Within r2SCAN+D3(BJ), tetragonal HfIn<sub>2</sub> [P4/mmm, tetragonal] is found to have a volume of 23.0 Å³ per atom.
Nb2PtCu [I4/mmm] was studied in HSE06, where its volume equals 15.5 Å³ per atom.
rhombohedral BaRuAs<sub>2</sub> [R-3m, rhombohedral] was studied in r2SCAN+SOC, where its volume equals 22.7 Å³ per atom.
ZrCu2Ga [Fm-3m] was studied in MS-PBEl, where its volume equals 14.8 Å³ per atom.
Within HSEsol, dolomite-type CdMgC2O6 [R-3] is found to have a volume of 10.1 Å³ per atom. Experiment gives CdMgC2O6 (R-3) a volume of 10.30 Å³/atom (diffraction).
Within r2SCAN, tetragonal KMg<sub>4</sub>Sb<sub>3</sub> [P4/mmm, tetragonal] (pressurized to 2 GPa) is found to have a volume of 28.5 Å³ per atom.
trigonal In<sub>6</sub>P<sub>3</sub>AsSb<sub>2</sub> [P3m1, trigonal] (uniaxial [1-100] strain of -0.5%) was studied in r2SCAN+D3(BJ)-ATM+SOC, where its volume equals 28.8 Å³ per atom.
Within MS-PBEl, orthorhombic TiTaMo<sub>2</sub> [Pmmm, orthorhombic] is found to have a volume of 16.2 Å³ per atom.
Within PET-MAD-S 1.6 (machine-learned potential), rhombohedral ordered Si<sub>0.25</sub>Ge<sub>0.75</sub> [R3m, rhombohedral] is found to have a volume of 22.1 Å³ per atom.
Within PBEsol, CdHg4Zn3Se8 [R3m] is found to have a volume of 26.2 Å³ per atom.
Within HISS, monoclinic YVOSe<sub>2</sub> [C2/m, monoclinic] (pressurized to 2.5 GPa) is found to have a volume of 17.5 Å³ per atom.
Within HISS, Sn4SSe2Te [C2/m] is found to have a volume of 27.5 Å³ per atom.
Within LDA, rhombohedral MgZn<sub>3</sub>S<sub>2</sub>Se<sub>2</sub> [R3m, rhombohedral] (uniaxial [0001] strain of +1%) is found to have a volume of 21.0 Å³ per atom.
Within LDA, trigonal Ba<sub>2</sub>Ni<sub>3</sub> [P-3m1, trigonal] is found to have a volume of 25.5 Å³ per atom.
tetragonal AgCuCdSiSe<sub>4</sub> [I-4, tetragonal] was studied in HSE06, where its volume equals 24.2 Å³ per atom.
Within BEEF-vdW, MgSn5 [Cmmm] is found to have a volume of 27.5 Å³ per atom.
Within LDA, Ti6Ga2C [P-62m] is found to have a volume of 14.0 Å³ per atom.
gamma-CuTi-type TiAg (uniaxial [110] strain of +2.4%) was studied in MACE-MPA-0 (machine-learned potential), where its volume equals 17.7 Å³ per atom. When unstrained TiAg (P4/mmm) is measured, the volume is 17.17 Å³/atom (diffraction).
Within vdW-DF2, tetragonal Li<sub>5</sub>InF<sub>8</sub> [I-4m2, tetragonal] is found to have a volume of 10.4 Å³ per atom.
cubic Pb<sub>5</sub>Si<sub>3</sub> [P-43m, cubic] was studied in r2SCAN, where its volume equals 32.7 Å³ per atom.
Within LDA, LiTiRhSi [F-43m] is found to have a volume of 12.6 Å³ per atom.
Cu2In [Cmcm] (at 2 GPa) was studied in PET-MAD-S 1.6 (machine-learned potential), where its volume equals 14.6 Å³ per atom.
PdAu [Pmma] was studied in LDA, where its volume equals 15.5 Å³ per atom.
orthorhombic In<sub>2</sub>Ga<sub>2</sub>AlSb<sub>5</sub> [Imm2, orthorhombic] was studied in LDA, where its volume equals 30.1 Å³ per atom.